NiAs-type aluminum monophosphide, neutral H in an interstitial position (H_i), 48 atoms per supercell by v2-sregTM → electronic DOS in a window of about ±0.4 eV centered on the Fermi energy 0.100 states/eV per atom
triclinic niobium trisulphide by rev-vdW-DF2 → theoretical band gap 0.18 eV; vs experimental value: band gap = 1.0 eV (photoconduction edge)
SnGeS2Se2 in P21/m, Si substituting for Sn, 1 in 4 by MACE-MPA-0 (machine-learned potential) (remark: doubtful: it includes the strain energy of another functional's geometry) → substitutional energy 0.02 eV
BaCoNiP2 in #119 by DFT-r2SCAN → V/N 18.1 A^3/atom